Computed values

Compound & Symmetry & System & Method & Result & experimental value \\
\hline
triclinic BaZnW$_2$Te$_6$ & P1, No. 1 & - & DFT (r2SCAN) & heat of formation -0.5 eV per atom & - \\
rhombohedral InAlSi$_2$S$_6$ & R3, No. 146 & - & the RPA on formation and cohesion (on r2SCAN's orbitals) & cohesive energy in the random-phase approximation 3.94 eV per atom & - \\
orthorhombic NiBeSi & Pnma, No. 62 & - & DFT (r2SCAN) & volumetric mass density 5.19 g/cm3; E$_{compound}$ − E$_{competing}$ phases 96 meV atom⁻¹; E$_{coh}$ per atom 4.68 eV per atom; N(E$_F$) 0.14 per eV per atom & - \\
tetragonal Mn$_4$Ni$_2$PdCu$_9$ & P4/mmm, No. 123 & - & DFT (r2SCAN) & heat of formation -0.1 eV per atom & - \\
Ru4B & P63/mmc & - & DFT (r2SCAN) & volumetric mass density 11.33 g/cm3; E$_{compound}$ − E$_{competing}$ phases 63 meV atom⁻¹; E$_{coh}$ per atom 6.36 eV per atom; N(E$_F$) 0.60 per eV per atom & - \\
tetragonal Zr$_8$CoPd$_8$CuPb$_8$ & P$\bar{4}$2m, No. 111 & - & DFT (r2SCAN) & volume per atom 21 Å³/atom & - \\
hexagonal CuFeRh$_2$O$_5$ & P$\bar{6}$m2, No. 187 & - & hybrid DFT (HSE06) & calculated minimum direct band gap 1.60 eV; volumetric mass density 6.68 g/cm3; E$_{compound}$ − E$_{competing}$ phases 21 meV atom⁻¹ & - \\
monoclinic AsTeF & P2$_1$, No. 4 & - & r2SCAN+rVV10 & volumetric mass density 4.97 g/cm3; E$_{compound}$ − E$_{competing}$ phases 38 meV atom⁻¹; E$_{coh}$ per atom 3.14 eV per atom & - \\
triclinic Ge$_3$MoSe$_6$ & P1, No. 1 & - & r2SCAN+rVV10 & calculated bandgap 0.1 eV & - \\
tetragonal Ti$_2$NbMn$_4$Al & P4/mmm, No. 123 & - & DFT (r2SCAN) & heat of formation -0.1 eV per atom & - \\
monoclinic Zn$_3$MoO$_6$ & C2, No. 5 & - & DFT (r2SCAN) & volume per atom 12 Å³/atom & - \\
cubic Mg$_6$CoO$_8$ & Fm$\bar{3}$m, No. 225 & - & r2SCAN+U & volume per atom 10 Å³/atom & - \\
monoclinic Y$_4$MnCoSi$_4$ & P2$_1$/m, No. 11 & - & DFT (r2SCAN) & total magnetic moment per atom 0.0 Bohr magnetons per atom & - \\
Li2BeSiO4 & I-4 & - & r2SCAN+rVV10 & heat of formation -2.8 eV per atom & - \\
hexagonal AlNbO$_3$ & P6$_3$/mmc, No. 194 & - & DFT (r2SCAN) & heat of formation -2.8 eV per atom & - \\
tetragonal LaNi$_2$As$_2$ & I4/mmm, No. 139 & (102) facet, non-spin-polarized & DFT (r2SCAN) & γ$_{surf}$ 0.8 J/m² & - \\
SrSc2IrO6 & P21 & - & DFT (r2SCAN) & volume per atom 12 Å³/atom & - \\
triclinic GeBPO$_5$ & P1, No. 1 & - & r2SCAN+rVV10 & heat of formation -2.2 eV per atom & - \\
hexagonal MoTe & P6$_3$/m, No. 176 & - & r2SCAN+rVV10 & volume per atom 27 Å³/atom & - \\
MgSnSb2 & Pna21 & - & r2SCAN+rVV10 & volumetric mass density 4.67 g/cm3; E$_{compound}$ − E$_{competing}$ phases 29 meV atom⁻¹; E$_{coh}$ per atom 2.88 eV per atom & - \\
orthorhombic TiTaCr & Imma, No. 74 & - & DFT (r2SCAN) & maximum local magnetic moment 1.86 μ_B; μ$_{0M}$ 0.00 T; magnitude of the spin polarisation of the Fermi-level density of states 0.00 %; min(E$_{non}$-FM) − E$_{FM}$ -58 meV per magnetic atom & - \\
orthorhombic Al$_2$RhSe$_5$ & Pbam, No. 55 & - & r2SCAN+rVV10 & heat of formation -0.7 eV per atom & - \\
tetragonal MnTe & P4/nmm, No. 129 & - & r2SCAN+rVV10 & maximum local magnetic moment 4.19 μ_B; μ$_{0M}$ 0.00 T; min(E$_{non}$-FM) − E$_{FM}$ -340 meV per magnetic atom & MnTe (P63/mmc): ordered moment = 4.35 μB (single crystal, for Mn, single-crystal neutron diffraction at 90 K) \\
monoclinic Co$_3$ZrO$_5$ & P2$_1$/c, No. 14 & - & r2SCAN+U & volumetric mass density 5.90 g/cm3; E$_{compound}$ − E$_{competing}$ phases 42 meV atom⁻¹ & - \\